Ba2CaWO6 [C2/m] (uniaxial strain ε = -2% along [001]) was studied in DFT-PBEsol (remark: without LO-TO splitting), where its highest Γ-point phonon frequency equals 824 1/cm. When unstrained Ba2CaWO6 (I4/m) is measured, the highest zone-centre phonon is 834 cm⁻¹ (powder, Raman).

Within rVV10, ScBrI2 [C2/m] (at 3 GPa) (remark: without LO-TO splitting) is found to have a highest Γ-point phonon frequency of 267 1/cm.

Pt2Mo-type VNi2 [Immm] ((010) plane strained biaxially by +1.6%) was studied in MEAM (force field) (remark: doubtful: it relaxed to a cell whose proportions differ from the given one's by over 8%; without LO-TO splitting), where its highest Γ-point phonon frequency equals 356 1/cm.

Within DFT (r2SCAN), Li3Sb [Fm-3m] (strained +3.6% in shear between [110] and [001]) (remark: without LO-TO splitting) is found to have a highest Γ-point phonon frequency of 361 1/cm.

Within DFT (r2SCAN), Ca2RhPt3 [R-3m] (strained +2.25% in shear between [1-100] and [0001]) (remark: without LO-TO splitting) is found to have a highest Γ-point phonon frequency of 239 1/cm.

YSn2N3 [P-3m1] was studied in DFT-PBEsol (remark: without LO-TO splitting), where its highest Γ-point phonon frequency equals 500 1/cm.

Within DFT-PBEsol, Nb2RuMo [C2/m] (remark: without LO-TO splitting) is found to have a highest Γ-point phonon frequency of 279 1/cm.

15R-SiC was studied in DFT (r2SCAN) (remark: without LO-TO splitting), where its highest Γ-point phonon frequency equals 945 1/cm. Experimentally, it has a highest zone-centre phonon of 965 cm⁻¹ (15R, Raman).

ordered Ge0.5Si2.5C [Amm2] (under an applied pressure of 1.5 GPa) was studied in hybrid DFT (HSE06) (remark: without LO-TO splitting), where its highest Γ-point phonon frequency equals 662 1/cm.

Within DFT (r2SCAN), NbVFe [Imma] ((010) plane strained biaxially by -2.4%) (remark: without LO-TO splitting) is found to have a highest Γ-point phonon frequency of 410 1/cm.

Within optB86b-vdW, Sn2AsTe [R-3m] (remark: without LO-TO splitting) is found to have a highest Γ-point phonon frequency of 135 1/cm.

Within DFT-PBEsol, ZrRuNiZn [Pmmm] (remark: without LO-TO splitting) is found to have a highest Γ-point phonon frequency of 245 1/cm.